{"compound": "MoN₂Nb", "space_group": "P4/mmm", "method": "PW91", "density of states within about 0.2 eV of the Fermi energy [states/eV per atom]": 0.627, "average vF [10⁵ m/s]": 5.298}
{"compound": "Pb2NbSnO6", "space_group": "P4/mmm", "method": "DFT-r2SCAN", "density of states within about 0.2 eV of the Fermi energy [states/eV per atom]": 0.316}
{"compound": "MgCdIn4O8", "space_group": "F-43m", "method": "DFT-PBEsol", "formation energy per atom [eV atom⁻¹]": -1.7}
{"compound": "CrO3", "space_group": "Ama2", "method": "GW (G0W0 from PBE)", "remark": "doubtful: the step to a band edge, which was taken from another method's bands, may not hold here", "computed lowest direct bandgap [eV]": 4.065, "observed": "optical gap = 2.0 eV (crystalline)"}
{"compound": "cubic Heusler GaMnNi₂", "method": "DFT-PBEsol", "density of states within about 0.2 eV of the Fermi energy [states/eV per atom]": 0.672, "average vF [10⁵ m/s]": 4.164, "degree of spin polarisation around EF [%]": -30.92, "largest on-site spin moment [Bohr magnetons]": 3.261, "observed": "ordered moment = 2.27 μB (for Mn, 230 K, Mn on Mn site)"}
{"compound": "CO₄Sn", "space_group": "R3̄m", "method": "HSE06@PBE", "computed band gap [eV]": 3.7}
{"compound": "CuS₃SeW", "space_group": "P3m1", "system": "at 3 GPa", "method": "DFT (LDA)", "density of states within about 0.2 eV of the Fermi energy [states/eV per atom]": 0.618}
{"compound": "Ba₃LaSi₈", "space_group": "Cmmm", "method": "SevenNet-l3i5 (machine-learned potential)", "min. optical phonon freq. at Γ (imag. as negative) [cm^-1]": 51.99}
{"compound": "Ge2PtS3Se3", "system": "sheet, +0.5% biaxial strain in its plane", "method": "HSE06@PBE", "remark": "doubtful", "electron affinity [eV]": 4.9}
{"compound": "B2 RuAl", "space_group": "Pm-3m", "system": "-1.2% uniaxial strain along [001]", "method": "DFT (LDA)", "computed band gap [eV]": 0.0, "observed": "unstrained RuAl (Pm-3m): band gap = 0 eV (metallic, no gap)"}
{"compound": "Heusler MnNi₂Sn", "system": "+1.6% (111) biaxial strain, out-of-plane dimension fixed", "method": "rSCAN", "net magnetic moment μ [μB per atom]": 1.1, "observed": "unstrained MnNi2Sn (L2_1 Heusler, Fm-3m): saturation moment per atom = 1.05 μB"}
{"compound": "Bi₂GeS₂Te₂", "space_group": "I4̄m2", "method": "MACE-MPA-0 (machine-learned potential)", "V/N [Å3/atom]": 29}
{"compound": "BaHf₂O₆Sr", "space_group": "Pmm2", "system": "+3% (100) biaxial strain, out-of-plane dimension fixed", "method": "DFT-PBEsol", "conduction-band effective mass [m0]": 0.77}
{"compound": "PtSe₆SnZr", "space_group": "R3", "method": "HSE06@PBE", "computed band gap [eV]": 1.1}
{"compound": "Cd₆SSe₄Te", "space_group": "P3m1", "method": "DFT-HSE06", "computed band gap [eV]": 0.8}
{"compound": "iron phosphate (FePO₄)", "space_group": "P6₄22", "method": "DFT-PBEsol", "remark": "not the ground state", "V/N [Å3/atom]": 16, "observed": "FePO4 (P3121): volume = 13.94 Å³/atom (diffraction)"}
{"compound": "Zn2TiGeO6", "space_group": "R3", "method": "MACE-MPA-0 (machine-learned potential)", "Hill-averaged shear modulus GH [GPa]": 82.83, "modulus of elasticity (Hill average) [GPa]": 215.3, "C11 [GPa]": 330.4, "C12 [GPa]": 148.1, "C13 [GPa]": 104.8, "C33 [GPa]": 260.7}
{"compound": "Tl-2201 (Tl₂Ba₂CuO₆)", "space_group": "I4/mmm", "system": "uniaxially strained by -1.5% along [001]", "method": "DFT-PBEsol", "density of states within about 0.4 eV of the Fermi energy [states/eV per atom]": 0.123, "strain energy per atom [meV per atom]": 1.133}
{"compound": "HZO (HfZrO₄)", "space_group": "P4̄m2", "method": "GLLB-SC", "computed band gap [eV]": 7.4}
{"compound": "C₄MoSi₃", "space_group": "P3m1", "method": "GFN1-xTB (tight binding)", "remark": "without LO-TO splitting", "ω_max(Γ) [cm^-1]": 750}
{"compound": "Al₂AsP", "space_group": "P4̄m2", "system": "uniaxially strained by +3% along [001]", "method": "PBE+D3(BJ)", "static εr": 11}
{"compound": "Al₂As₆Ga₃In", "space_group": "C2", "system": "+5.4% [001]/[010] shear strain", "method": "DFT-PBE", "mean nearest-neighbour (NN) spacing [Å]": 2.485, "min. Al–1NN distance [Å]": 2.468, "longest Al–neighbour distance in the first coordination sphere [Å]": 2.537}
{"compound": "MgCd2Zn2O5", "space_group": "C2/m", "system": "-2.25% uniaxial strain along [100]", "method": "DFT (LDA)", "computed band gap [eV]": 0.2}
{"compound": "GaSnY", "space_group": "P6̄2m", "method": "PET-OMAD-S (machine-learned potential)", "remark": "without LO-TO splitting", "ω_max(Γ) [cm^-1]": 185}